Computed values

At the r2SCAN, with independent particles level, In1 O2 Sc3 [Pmmn] shows a thin-film extinction coefficient (k) at λ = 365 nm of 2.10 and a 365 nm refractive index (RI) of the film of 1.65.

According to r2SCAN+rVV10, Ag1 Li15 Mg9 Pd11 Sn12 [P3m1] has an energy above the lowest-energy combination of other phases of -3 meV atom⁻¹, a crystal binding energy relative to isolated atoms of 3.38 eV atom⁻¹ and a DOS at E_F of 0.27 per eV per atom.

At the r2SCAN+rVV10 level, BiIrSe3 [Pnma] shows a cell volume per atom of 23 Å³ per atom.

According to DFT-r2SCAN, InAlSb2 [I-42d] has a cell volume per atom of 32 Å³ per atom.

At the r2SCAN+U level, the Cr1 Hf1 O6 Sb1 (101̄2) surface [P3̄1c] shows an ionization potential of 6.0 eV.

According to r2SCAN+rVV10, defect chalcopyrite ZnGa₂Se₄ has a mass per unit volume of 5.21 g cm⁻³, an energy above the lowest-energy combination of other phases of -28 meV atom⁻¹ and a crystal binding energy relative to isolated atoms of 3.41 eV atom⁻¹. When it is measured, the density is 5.21 g/cm³ (defect chalcopyrite, structure uncertain).

According to DFT-r2SCAN, rutile TaO₂ has an E_form of -2.8 eV atom⁻¹.

According to DFT-r2SCAN, Ga1 Se3 Y4 [Cmcm] has an E_form of -1.7 eV atom⁻¹.

According to DFT-r2SCAN, K2 Mo3 O12 Re1 [R3̄m] has a theoretical energy band gap of 0.0 eV.

At the r2SCAN+U level, Cu1 O7 Pd1 Pt2 [P1̄] shows a mass per unit volume of 9.41 g cm⁻³.

At the DFT-r2SCAN level, Au1 H4 Y2 [I4/mmm] shows a cell volume per atom of 12 Å³ per atom.

According to r2SCAN+rVV10, the Hg1 In4 P4 S1 (112̄0) surface [R3m] has an ionization potential of 5.6 eV.

According to r2SCAN+U, Li1 O6 V1 W1 Y1 [R3] has a magnetization M of 0.0 Bohr magnetons per atom.

According to HSE06+D3, WZ AlAs has a theoretical energy band gap of 2.4 eV. As measured, AlAs (F-43m) has a band gap of 2.16 eV (298 K).

According to DFT-r2SCAN, Ga2 N4 Zn1 Zr1 [Pc] has a mass per unit volume of 5.87 g cm⁻³ and a crystal binding energy relative to isolated atoms of 4.82 eV atom⁻¹.

According to DFT-r2SCAN, Hf1 Li1 N2 O2 Sc2 [Pmmm] has an E_form of -2.6 eV atom⁻¹.

At the r2SCAN+rVV10 level, LiAlSe2 [I-42d] (temperature: 300) shows a maximum directional lattice thermal conductivity at room temperature from the Boltzmann transport equation with r2SCAN of 14.32 W m⁻¹ K⁻¹, a r2SCAN-BTE orientationally averaged lattice thermal conductivity at room temperature in the isotopically pure limit of 12.56 W m⁻¹ K⁻¹, a Γ_4ph/Γ_total of heat-carrying phonons at room temperature (r2SCAN, BTE) of 12.0 %, a Λ_50 at room temperature (phonon BTE, r2SCAN) of 107.1 nm, an aa component of the lattice thermal conductivity tensor at room temperature (BTE with r2SCAN force constants) of 10.54 W m⁻¹ K⁻¹ and a lattice contribution to the thermal conductivity along b at room temperature (Boltzmann transport, r2SCAN meta-GGA) of 10.54 W m⁻¹ K⁻¹.

According to DFT-r2SCAN, the Ir3 O8 Rh1 (310) surface [Cmmm] has a work function of 5.8 eV.

According to DFT-r2SCAN, MgGa2SiN4 [Pmn21] has a K_0 of 193 GPa.

According to HSE06+D3, Al1 S6 Y3 [Cmc2₁] has a magnetization M of 0.0 Bohr magnetons per atom.

According to Meep, on r2SCAN with the gap of HSE06, Pt2 S4 Th1 [I4₁/a] has an ER of the wire-grid polarizer (WGP) at 248 nm of 46.6 dB and a WGP transmittance at 248 nm of 41 %.

According to DFT-r2SCAN, the Bi1 Ru2 Y5 (001) surface [I4/mcm] has a work function of 3.7 eV.

At the DFT-r2SCAN level, TlAuGeTe3 [P4/mcc] shows an E_form of -0.2 eV atom⁻¹.

According to DFT-r2SCAN, Ba2 Ce1 O6 Pt1 [Fm3̄m] has a cell volume per atom of 15 Å³ per atom. As measured, Ba2 Ce1 O6 Pt1 (Fm-3m) has a volume of 14.86 Å³/atom (diffraction).